{"formula": "UBi2O6", "sg": "P-3m1", "case": "(11-20) surface, 7.7 Å film", "xc": "HSE06", "calculated energy band gap [eV]": 3.01}
{"formula": "orthorhombic MoRu4Ni3", "sg": "Pmm2", "xc": "HSE06", "calculated energy band gap [eV]": 0.00}
{"formula": "tetragonal YFe2BSi (100)", "sg": "I4mm", "case": "film 5.6 angstroms in thickness", "xc": "HSE06", "calculated energy band gap [eV]": 0.00}
{"formula": "trigonal PbMn2Cl6 (10-11)", "sg": "P-31m", "case": "film 12.4 angstroms in thickness", "xc": "LDA", "calculated energy band gap [eV]": 1.84}
{"formula": "monoclinic La3GaSi", "sg": "P2_1/m", "xc": "HSE06", "calculated energy band gap [eV]": 0.00}
{"formula": "rhombohedral BaBiO3 (10-10)", "case": "film 7.1 angstroms in thickness", "xc": "r2SCAN", "calculated energy band gap [eV]": 1.32}
{"formula": "Pd4Au3", "case": "(001) film, about 10 Å thick ({110} on the underlying cubic axes), with Pt for the outermost Pd", "xc": "HSE06", "calculated energy band gap [eV]": 0.00}
{"formula": "ScAl5N6", "sg": "P31m", "case": "(10-10) surface, 14.3 Å film", "xc": "HISS", "calculated energy band gap [eV]": 4.98}
{"formula": "monoclinic LiTlHgTe2 (001)", "sg": "C2/m", "case": "film 9.1 angstroms in thickness", "xc": "HSE06", "calculated energy band gap [eV]": 1.95}
{"formula": "cubic WRu12 (001)", "sg": "Im-3", "case": "film 10.7 angstroms in thickness", "xc": "HISS", "calculated energy band gap [eV]": 0.00}
{"formula": "MgHgS2", "case": "(010) thin film, ca. 9 Å thick, in the ordered crystal's own setting, outermost Hg sites occupied by Pb", "xc": "LDA", "calculated energy band gap [eV]": 1.55}
{"formula": "tetragonal Rb4NaAgLi2Te4", "sg": "I-42m", "xc": "HSE06", "calculated energy band gap [eV]": 2.51}
{"formula": "ZrAg4", "sg": "I4/m", "case": "(110) surface, 13.9 Å film", "xc": "LDA", "calculated energy band gap [eV]": 0.00}
{"formula": "Ba2SrS3", "sg": "P-3m1", "xc": "HSE06", "calculated energy band gap [eV]": 3.17}
{"formula": "vacancy-ordered double perovskite Cs2TeBr6 (111)", "case": "film 18.8 angstroms in thickness", "experiment": "bulk Cs2TeBr6 (Fm-3m): optical gap = 2.2 eV (optical)", "xc": "HSE06", "calculated energy band gap [eV]": 2.90}
{"formula": "tetragonal Pt4AuCu (110)", "sg": "P4/mmm", "case": "film 3.9 angstroms in thickness", "xc": "r2SCAN+SOC", "calculated energy band gap [eV]": 0.00}
{"formula": "tetragonal LaNi4In6 (001)", "sg": "I-42m", "case": "film 14.2 angstroms in thickness", "xc": "HISS", "calculated energy band gap [eV]": 0.00}
{"formula": "tetragonal Au8Sn (001)", "sg": "I4/mmm", "case": "film 6.1 angstroms in thickness", "xc": "PBEsol", "calculated energy band gap [eV]": 0.00}
{"formula": "rhombohedral BaPdZn2 (11-20)", "sg": "R3m", "case": "film 4.4 angstroms in thickness", "xc": "HSE06", "calculated energy band gap [eV]": 0.00}
{"formula": "PdTeSe", "sg": "P21/m", "case": "(010) surface, 9.8 Å film", "xc": "r2SCAN+SOC", "calculated energy band gap [eV]": 0.00}
{"formula": "YAuO", "sg": "P4/nmm", "case": "(100) surface, 3.8 Å film", "xc": "HISS+SOC", "calculated energy band gap [eV]": 2.71}
{"formula": "chalcopyrite CuGaS2", "sg": "I-42d", "experiment": "band gap = 2.38 eV (chalcopyrite, 298 K)", "xc": "M06-HF", "calculated energy band gap [eV]": 8.16}
{"formula": "Sc2Sb", "case": "(101) thin film, thickness of about 7 Å, with substitution of the outermost Sc by Y", "xc": "WC", "calculated energy band gap [eV]": 0.00}
{"formula": "Ti2Ru", "sg": "Cmcm", "xc": "r2SCAN+SOC", "calculated energy band gap [eV]": 0.00}
{"formula": "Pt3Cu", "sg": "R-3m", "case": "(11-20) surface, 4.1 Å film", "xc": "PBEsol", "calculated energy band gap [eV]": 0.00}
{"formula": "tetragonal Sc2GeO2", "sg": "I4/mmm", "xc": "HSE06", "calculated energy band gap [eV]": 0.00}
{"formula": "orthorhombic La2Au (001)", "sg": "Pnma", "case": "film 14.1 angstroms in thickness", "xc": "PBEsol", "calculated energy band gap [eV]": 0.00}
{"formula": "tetragonal Sr2Ti2Bi2OF2 (100)", "sg": "I4/mmm", "case": "film 8.1 angstroms in thickness", "xc": "HSE06", "calculated energy band gap [eV]": 0.00}
{"formula": "Ni3AgSn3", "sg": "Cm", "case": "(010) surface, 10.2 Å film", "xc": "HSE06", "calculated energy band gap [eV]": 0.00}
{"formula": "Mg4Hf4SbAs3", "sg": "Amm2", "xc": "r2SCAN+rVV10", "calculated energy band gap [eV]": 0.00}
{"formula": "monoclinic BaCF (010)", "sg": "C2/m", "case": "film 10.8 angstroms in thickness", "xc": "HISS", "calculated energy band gap [eV]": 4.58}
{"formula": "tetragonal Sc5Ru4Ga", "sg": "P4/mmm", "xc": "r2SCAN+rVV10", "calculated energy band gap [eV]": 0.00}